Calculations on the (0001) surface of TaVHgC (P-3m1) with r2SCAN yield an adsorption energy of whole H2O in r2SCAN of -0.20 eV.

Calculations on CaMgMo6S8 (P-1, triclinic) with HSE06 yield a theoretical band gap of 2.00 eV.

Calculations on Cs2SnS3 (Cmcm, orthorhombic) with HSE06 yield a theoretical least direct gap of 2.18 eV and a theoretical band gap with spin-orbit coupling of 2.17 eV.

Calculations on Lu2MgHfN4 (I4/mmm, tetragonal) with r2SCAN yield a magnetic moment of 0.00 μB per atom.

Calculations on FeSi-type RuSi (P213) with r2SCAN yield a formation energy of -0.65 eV per atom. Measurements on RuSi (phase not stated) find a formation enthalpy of -67 kJ/mol, or -0.347 eV/atom (298 K).

With r2SCAN, we obtain for La2PrInSbAs2 (P4/nmm) a formation energy of -1.44 eV per atom.

Calculations on Ca8Hf3GeO16 (P21/m, monoclinic) with HSEsol yield a volume of 12.8 Å³ per atom.

With r2SCAN+rVV10, we obtain for CdPdSn2O6 (Cmmm) a magnetic moment of 0.00 μB per atom.

Calculations on K3Pd8Hg (R3m, rhombohedral) with r2SCAN yield a shear modulus of 33 GPa and a Young's modulus of 86 GPa.

With r2SCAN, we obtain for ZnCo2N2 (C2/m, monoclinic) a formation energy of 0.27 eV per atom.

With r2SCANh, we obtain for CuZn7Al7GeP8S8 (R3m) a formation energy of -0.82 eV per atom.

Calculations on Sc2ZrWReOs3 (Pmm2, orthorhombic) with r2SCAN yield a magnetic moment of 0.00 μB per atom.

Calculations on the (001) Sc2Nb5Ga3Al20 surface (Amm2, orthorhombic) (slab: large) with r2SCAN yield an adsorption energy of H by r2SCAN of -0.32 eV, an adsorption energy of N by r2SCAN of -1.39 eV and an adsorption energy of H less that of N by r2SCAN of 1.08 eV.

With r2SCAN, we obtain for Co5Ni4 (I4/mmm, tetragonal) a volume of 10.6 Å³ per atom.

With r2SCAN+rVV10, we obtain for UMoO6 (C2/m, monoclinic) a formation energy of -2.65 eV per atom. When UMoO6 (P21/c) is measured, the formation enthalpy is -1972 kJ/mol (give or take 0.017, at 298 K, by scanning calorimetry of its decomposition).

Calculations on Mg2FeCo5As2 (P4/mbm, tetragonal) with r2SCAN yield a magnetic moment of 0.77 μB per atom.

With PBEsol, we obtain for the (210) IrPt3Si2 surface (P-4m2, tetragonal) a surface energy of 2.25 J/m².

With r2SCAN, we obtain for orthorhombic I TiO2 a theoretical band gap of 2.48 eV. When it is measured, the band gap is 3.3 eV (brookite, approximate value).

With r2SCAN, we obtain for KHgF3 (R3c, rhombohedral) a density of 5.65 g/cm³, an energy above competing phases of 14 meV/atom and a cohesive energy of 2.95 eV/atom.

With r2SCAN, we obtain for Ti2BiO (Immm, orthorhombic) a density of 7.23 g/cm³, an energy above competing phases of 161 meV/atom, a cohesive energy of 4.98 eV/atom and a states at Fermi level of 0.53 per eV per atom.

Calculations on the (001) Ag7Bi8As9 surface (Pm, monoclinic) with r2SCAN+rVV10 yield a surface energy of 0.51 J/m².

Calculations on Pd2PtSe3 (P42/mbc, tetragonal) with r2SCAN yield a volume of 20.1 Å³ per atom.

With r2SCAN, we obtain for the (11-26) Zr4W3Re5 surface (R-3m, rhombohedral) a surface energy of 3.01 J/m².

With r2SCAN+rVV10, we obtain for a neutral Te vacancy (V_Te) in Mg3HgTe4 (I-42m, tetragonal) a change of the net moment by a vacancy of 0.00 μB.

Calculations on H at an interstitial site (H_i) in LuScPd (I41/amd, tetragonal) with BEEF-vdW yield a binding energy of one added H atom of 0.61 eV, a volume that one added H atom takes up of 0.2 Å³ and a change of the cell's net moment with one H atom added of 0.00 μB.

With HSEsol, we obtain for Au5In6Se12I (Fmm2, orthorhombic) a density of 6.56 g/cm³.

Calculations on Bi4Nb10TcTeO36 (P1, triclinic) with r2SCAN yield a formation energy of -2.39 eV per atom.

With r2SCAN, we obtain for a neutral Lu vacancy (V_Lu) in LuMoO3 (Pnma, orthorhombic) (Lu-rich) a formation energy of 5.29 eV.

Calculations on the (331) surface of YSi (Fm-3m) with r2SCAN+rVV10 yield a surface energy of 0.78 J/m².

With r2SCAN, we obtain for Cu2SiS3 (P42/mnm, tetragonal) a formation energy of -0.53 eV per atom.

With r2SCAN, we obtain for Ru2NbO6 (Pmmn) (remark: the magnetic order is undecided) a magnetic moment of 0.00 μB per atom.

Calculations on GeTe (Pnma, orthorhombic) with HSE06 with spin-orbit coupling yield an excess of the least direct gap over the band gap by HSE06 with spin-orbit coupling of 0.29 eV and a narrowing of HSE06's band gap by spin-orbit coupling of 0.06 eV.